DFT results

tetragonal InTaMg2 (No. 123) by PET-OMat-S (machine-learned potential) -> V/N 19.7 Å³ per atom
B2 PtSc (No. 221) by DFT-LDA -> V/N 16.8 Å³ per atom; vs observed: volume = 17.48 Å³/atom (diffraction)